First-principles data

## half-Heusler HfPtSn
r²SCAN results
volume: 21.3 Å³ per atom
lab value: volume 20.94 Å³/atom (diffraction)

## Tb2HfN2S2 (P2/m)
r²SCAN results
volume: 18.4 Å³ per atom

## BaAgAs (P63/mmc)
r²SCAN results
volume: 27.8 Å³ per atom
lab value: volume 27.32 Å³/atom (diffraction)

## NbO2F (P4/mmm)
r2SCAN+rVV10 results
volume: 15.1 Å³ per atom